DFT results

Compound, Symmetry, Case, Theory, Remark, Average volume per atom [Å^3/atom], experiment
tetragonal Ba-Pt-Ag-Sn compound Ba2Pt3AgSn4, "P-4m2, no. 115", -, PET-OMat-S (machine-learned potential), -, 25.4, -
monoclinic K2Na4I5Cl, "C2/m, no. 12", -, r2SCAN meta-GGA, -, 35.1, -
hexagonal cesium scandium sulfide CsScS2, "P6_3/mmc, no. 194", 0.5 GPa, PET-OMAD-S (machine-learned potential), -, 24.5, -
triclinic C6H10ClNPbS2, "P-1, no. 2", -, rVV10, doubtful: it relaxed to a cell whose proportions differ from the given one's by over 8%, 11.7, -
monoclinic Sc-Cu-Pt compound Sc3CuPt, "P2/m, no. 10", -, HSE06 hybrid DFT, -, 20.3, -
tetragonal Na-Mn-Bi compound NaMnBi, "P4/nmm, no. 129", -, PET-OMat-S (machine-learned potential), -, 29.6, -
tetragonal Mn-Co-Al compound MnCo4Al5, "P4/mmm, no. 123", -, DFT (PBEsol), -, 11.5, -
rhombohedral CuGePS, "R3m, no. 160", -, DFT (PBEsol), -, 18.4, -
trigonal Ti-Ni-Zn-Al compound Ti2Ni4ZnAl, "P-3m1, no. 164", -, r2SCAN-L, -, 13.2, -
orthorhombic cobalt palladium zinc oxide CoPdZnO4, "Imma, no. 74", -, DFT (PBEsol), -, 10.4, -
trigonal CdGeGa2O5, "P3m1, no. 156", -, rev-vdW-DF2, -, 11.9, -
orthorhombic ordered Ba0.5Ca0.5Pb2, "Pnma, no. 62", -, DFT (PBEsol), -, 32.4, -
orthorhombic bismuth selenide, -, -1.5% equibiaxial strain in (001), r2SCAN meta-GGA, -, 29.1, unstrained Bi2Se3 (Pnma): volume = 28.11 Å³/atom (diffraction)
monoclinic ordered In4BiAs0.5P1.5, "Pm, no. 6", -, vdW-DF2, -, 29.9, -
rhombohedral ordered In0.4Ga0.6P0.8Sb0.2, "R3m, no. 160", -, r2SCAN meta-GGA, -, 24.1, -
RuPtAgAl, F-43m, -, r2SCAN-L, -, 15.4, -
Cd4In2AsPN8, Pm, -, r2SCAN meta-GGA, -, 13.9, -
trigonal Hg3Zn3S4Te2, "P3m1, no. 156", -, MACE-MPA-0 (machine-learned potential), -, 26.5, -
tetragonal LaCaSeS, "P4mm, no. 99", -, HISS, -, 25.9, -
trigonal LiRbGeF6, "P312, no. 149", +3% equibiaxial strain in (11-20), SevenNet-l3i5 (machine-learned potential), -, 16.8, -
hexagonal cesium silver copper telluride Cs2AgCuTe2, "P-6m2, no. 187", -, DFT (PBEsol), -, 34.4, -
monoclinic C2HgN2Se2, "P2_1/c, no. 14", -, vdW-DF3-opt2, -, 21.2, -
orthorhombic Ir-Co-Ni compound IrCo6Ni5, "Cmmm, no. 65", uniaxial strain ∥ [001]: +3%, r2SCAN meta-GGA, -, 11.2, -
monoclinic zinc nitride ZnN6, "C2, no. 5", +2.4% equibiaxial strain in (010), CHGNet 0.3.0 (machine-learned potential), -, 15.8, -
cubic Ca-Cu-In compound CaCu4In, "F-43m, no. 216", 4 GPa, MS1, -, 14.8, -
tetragonal Ta-Ni compound Ta3Ni4, "I4/mmm, no. 139", uniaxial strain ∥ [100]: +2%, EAM (force field), -, 13.5, -
hexagonal Ta-Ir compound TaIr2, "P6_422, no. 181", -, DFT (PBEsol), -, 15.4, -
cubic tungsten trioxide, "Pm-3m, no. 221", 20 GPa, DFT (PBEsol), -, 12.8, WO3 (P21/c) at ambient pressure: volume = 13.22 Å³/atom (diffraction)
tetragonal Al2CoIr2FeTi2, "P-4m2, no. 115", -, HSE06 hybrid DFT, -, 13.3, -
cesium silver bismuth chloride double perovskite, "Fm-3m, no. 225", -2.25% equibiaxial strain in (001), DFT (PBEsol), -, 29.6, "unstrained Cs2AgBiCl6 (Fm-3m): volume = 31.43 Å³/atom (293 K, diffraction)"
NbSn2S4Se2, P3m1, -, BEEF-vdW, -, 25.4, -
La3CuPbS7, P63, -, DFT (PBEsol), -, 22.8, -